First-principles data

Formula  Method  Volume [Å³/atom]  measured
M-YNbO4  r2SCAN meta-GGA  12.3  volume = 12.36 Å³/atom (diffraction)